First-principles data

Q: What does r2SCAN+rVV10 give for CuAu-ordered copper gallium sulfide [P-4m2]?
A: The bulk modulus is 90 GPa.
Experiment gives CuGaS2 (I-42d) a bulk modulus of 96 GPa.

Task: estimate the r2SCAN+rVV10 result for CsIrGa4Ge2 [P4/mmm].
Answer: bulk modulus 39 GPa